Computed values

At the DFT-r2SCAN level, LuAu (Cmcm) shows a volume per atom of 22 Å3/atom. Experimentally, LuAu (Pm-3m) has a volume of 21.35 Å³/atom (diffraction).

At the DFT-r2SCAN level, NaN3 (I4/mcm) shows a static dielectric constant κ of 8. Experimentally, NaN3 (R-3m) has a static permittivity of 6.4.

At the Boltzmann equation in PET-MAD, on a structure that the potential relaxed and DFT didn't level, NaLiCaCl4 (Imma) (temperature: 300) shows a mean LTC at 300 K (phonon Boltzmann equation, machine-learned force field) of 2.32 W m⁻¹ K⁻¹, a BTE-calculated κ_latt in the direction of easiest heat flow at 300 K (ML interatomic potential) of 2.81 W m⁻¹ K⁻¹, a smallest principal value of the MLIP-based BTE lattice thermal conductivity tensor at 300 K of 2.02 W m⁻¹ K⁻¹, a max-to-min anisotropy ratio of the phonon thermal conductivity at 300 K from BTE calculations with a machine-learned force field of 1.39, a Tr(κL)/3 of the isotope-pure crystal at 300 K from the phonon Boltzmann equation with an ML interatomic potential of 2.35 W m⁻¹ K⁻¹ and a mean frequency-normalised phonon linewidth at 300 K from MLIP-based Boltzmann transport of 3.4 %.

At the the learned potential PET-MAD, at its own relaxed structure and not DFT's level, La2LuAl (Cmcm) shows a V0 (MLIP-relaxed structure) of 27.80 Å3/atom, a MLIP formation energy (MLIP-relaxed structures) of -0.241 eV atom⁻¹ and an energy relative to competing phases from a machine-learning potential at its own optimized geometries of 25 meV/atom.

At the DFT-r2SCAN level, Cu2HfTe3 (C2/m) shows an electronic contribution to the dielectric constant of 14.20, a minimum optical phonon frequency at q = 0 of 41 cm^-1, a highest zone-centre vibrational frequency including the LO shift of 209 cm^-1 and a Pekar factor 1/ε∞ − 1/ε_0 of 0.0162.

According to r²SCAN, of the electrons alone, at long wavelengths, WOBr3 (C2/m) has a refraction index of 2.382 and a linear birefringence of 0.697.

At the DFT-r2SCAN level, Mo2Ir6B (P-3m1) shows a formation enthalpy of -0.1 eV atom⁻¹.

At the HSE06+D3 level, Ca3AsBr3 (Pm-3m) shows a computed minimum direct band gap of 2.43 eV, a calculated density of 3.63 g/cc and an energy above the convex hull of competing phases of 7 meV/atom.

At the vdW-DF3-opt2 level, CsAgCl3 (I4/mmm) shows a volume per atom of 27 Å3/atom. As measured, it has a volume of 28.23 Å³/atom (diffraction).

At the DFT-r2SCAN level, Nb2AlC MAX phase (P63/mmc) shows a phonon contribution to the resistivity at T = 300 K along the best-conducting axis of 11.88 μΩ-cm, a ratio of the largest to the smallest principal resistivity of 5.05, an electrical resistivity due to phonon scattering at 77 K, calculated with Ziman's formula and the r2SCAN functional of 1.56 μΩ-cm, a r2SCAN phonon-limited TCR at 300 K of 0.425 % per K, a Drude mean free time of electrons at 300 K from the r2SCAN functional of 13.3 fs and a Drude plasma frequency calculated with r2SCAN of 4.76 eV.

According to DFT-HSE06, BiCd2As3Cl4 (Pm) has a computed minimum direct band gap of 1.30 eV.

According to DFT-r2SCAN, K4MgCl6 (R-3c) has a calculated density of 2.13 g/cc, an energy above the convex hull of competing phases of -6 meV/atom and a cohesion energy of 3.41 eV atom⁻¹.

According to DFT-r2SCAN, InGa3Al (I4mm) has a calculated density of 5.75 g/cc, an energy above the convex hull of competing phases of 74 meV/atom, a cohesion energy of 2.83 eV atom⁻¹ and a D(EF) of 0.37 per eV per atom.

According to DFT-r2SCAN, SrSbF (P4/nmm) has a flat-surface solar absorptance of 38 %, a plasmonic quality factor −ε1/ε2 at 633 nm of 3.97, a power reflection coefficient at 633 nm of 66 % and a visible light transmittance of a film 10 nm thick of 83 %.

According to DFT-r2SCAN, Nb3CAs (Cmcm) has a computed band gap of 0.0 eV.

According to DFT-r2SCAN, NaSc2CF2 (P-3m1) has a calculated density of 3.49 g/cc, an energy above the convex hull of competing phases of 57 meV/atom, a cohesion energy of 5.28 eV atom⁻¹ and a D(EF) of 0.29 per eV per atom.